According to DFT-PBEsol, CdZnW$_2$O$_8$ (P2) (at a pressure of 20 GPa) has a volume of 10.6 Å³/atom.
At the PET-OMAD-S (machine-learned potential) level, anti-Ruddlesden-Popper Ca$_4$Sb$_2$O (I4/mmm) (in the unit cell of Ca$_4$Bi$_2$O) shows an elastic constant C44 of 28.72 GPa, a Poisson's ratio (Hill average) of 0.209, a longitudinal speed of sound in a polycrystal of 4.729 km/s, a transverse speed of sound in a polycrystal of 2.869 km/s and an elastic Debye temperature of 319.9 K.
At the DFT-PBEsol level, Ag$_5$NiSn$_2$ (Pm) (+1% (100) biaxial strain) shows a longest distance from Sn to its first shell of neighbours of 3.124 Å and a strain normal to the (100) plane of -1.304 %.
At the PBE+D3(BJ) level, InB$_6$N$_7$ (Fmm2) shows a volume of 9.9 Å³/atom.
At the MACE-MPA-0 (machine-learned potential) level, In$_2$AsAlN$_4$ (I$\bar{4}$) (remark: without LO-TO splitting) shows a top optical phonon of 568 cm-1.
At the DFT-PBE level, YAlN2 (P4/mmm) (at 3 GPa) shows a shear modulus (Hill average) of 137.1 GPa, a Young's modulus (Hill average) of 330.1 GPa, an elastic constant C11 of 372.9 GPa, an elastic constant C12 of 75.39 GPa and an elastic constant C13 of 103.9 GPa.
According to Buckingham (force field), anatase TiO$_2$ (uniaxial strain ε = -1% along [110]) has a lowest optical phonon at the zone centre (negative if imaginary) of 218.3 cm⁻¹.
At the MACE-MPA-0 (machine-learned potential) level, HfSi$_2$Ge$_3$ (I$\bar{4}$m2) (remark: doubtful: it relaxed to a cell whose proportions differ from the given one's by over 8%) shows an energy of formation of 0.22 eV/atom.
At the DFT (LDA) level, TiNbCo$_4$ (F$\bar{4}$3m) ((111) biaxial strain, ε$_∥$ = +3.6%, ε$_⊥$ = 0) shows a net moment of 0.08 μB/atom.
At the PET-OMat-S (machine-learned potential) level, Te$_3$MoO$_{12}$ (R$\bar{3}$) shows a volume of 12.7 Å³/atom.
As measured, FeBr2 (P-3m1) has a volume of 25.63 Å³/atom (293 K, diffraction). At the r²SCAN+rVV10 level, CdI2-type FeBr$_2$ (P$\bar{3}$m1) shows a volume of 24.5 Å³/atom.
According to PET-OMAD-S (machine-learned potential), rocksalt TiN (uniaxial strain ε = +1.5% along [110]) has an energy relative to the unstrained cell of 2.436 meV/atom and a uniaxial stress, positive in tension of 5.601 GPa.
At the PBE+D3(BJ) level, Al$_2$PAs (P$\bar{4}$m2) (remark: doubtful: it includes the strain energy of another functional's geometry) shows an energy of formation of -0.49 eV/atom.
According to Stillinger-Weber (force field), Cd$_3$ZnS$_2$Se$_2$ (Pm) (uniaxial strain ε = -0.75% along [010]) has an energy relative to the unstrained cell of 0.414 meV/atom and a uniaxial stress, positive in tension of -0.709 GPa.
According to DFT-HSE06, WRuO$_4$ (P$\bar{6}$m2) has a calculated band gap of 0.00 eV.
At the DFT-r2SCAN level, B$_2$NAs (R3m) shows a density of states within about 0.2 eV of the Fermi level of 0.032 states/eV per atom.
According to DFT-PBE, Mg$_3$Zn$_2$O$_5$ (R$\bar{3}$m) (-3% (0001) biaxial strain) has a calculated smallest direct gap of 2.373 eV.
At the DFT-r2SCAN level, Al$_3$Ta$_3$N$_8$ (P$\bar{6}$) (remark: doubtful: it includes the strain energy of another functional's geometry) shows an energy of formation of -1.26 eV/atom.
At the DFT-PBEsol level, Cd4SSeTe2 (Pm) shows a volume of 30.8 Å³/atom.
At the rSCAN level, an ultrathin sheet of SnReS$_4$ shows a calculated band gap of 0.00 eV.
Measurements on CuCl (F-43m) find a band gap of 3.3 eV (approximate). At the DFT-PBE level, wurtzite CuCl (P63mc) shows a calculated band gap of 0.56 eV.
According to DFT-PBEsol, K2NiF4-type Sr$_2$SnO$_4$ (I4/mmm) ((100) biaxial strain, ε$_∥$ = +2.4%, ε$_⊥$ = 0) (remark: doubtful) has an energy relative to the unstrained cell of 14.66 meV/atom.
At the DFT-PBEsol level, Ti$_3$Sn (Pm$\bar{3}$m) shows a volume of 17.8 Å³/atom.
At the DFT-r2SCAN level, cubic K$_3$Sb (at a pressure of 4 GPa) shows a lowest optical phonon at the zone centre (negative if imaginary) of 91.57 cm⁻¹.
As measured, unstrained CsH2PO4 (P21) has a volume of 14.64 Å³/atom (diffraction). At the DFT-PBEsol level, ferroelectric CsH$_2$PO$_4$ (-1.6% (001) biaxial strain) shows a volume of 14.2 Å³/atom.
According to DFT-PBE, rock-salt YAs (Fm-3m) (-2.25% uniaxial strain along [001], other dimensions held) has a density of states within about 0.2 eV of the Fermi level of 0.112 states/eV per atom, an energy relative to the unstrained cell of 7.688 meV/atom and a uniaxial stress, positive in tension of -4.602 GPa.
According to PBE+D3(BJ), Ga4SeS3 (P3m1) (-2.4% biaxial strain in the (0001) plane, other dimensions held) has an energy relative to the unstrained cell of 11.94 meV/atom and a mean in-plane stress, positive in tension of -3.558 GPa.
According to SevenNet-l3i5+D3(BJ) (machine-learned potential), SnPt2S6 (P-31m) (-1% biaxial strain in the (0001) plane) has a volume of 19.6 Å³/atom.
At the DFT-PBEsol level, an ultrathin sheet of NbReS$_4$ (biaxial in-plane strain ε = +0.8%) shows an ionization energy of 5.74 eV.
At the SevenNet-l3i5 (machine-learned potential) level, Pt7Ge2Si2 (P3m1) shows a volume of 16.6 Å³/atom.
According to GFN1-xTB (tight binding), SnGe3Si8 (P3m1) has a lowest optical phonon at the zone centre (negative if imaginary) of 33.86 cm⁻¹.
According to DFT-r2SCAN, TlPbI$_3$ (Cmcm) has a lowest optical phonon at the zone centre (negative if imaginary) of 12.15 cm⁻¹, a mean electronic relative permittivity of 5.878 and a long-wavelength refractive index (mean over directions) of 2.424.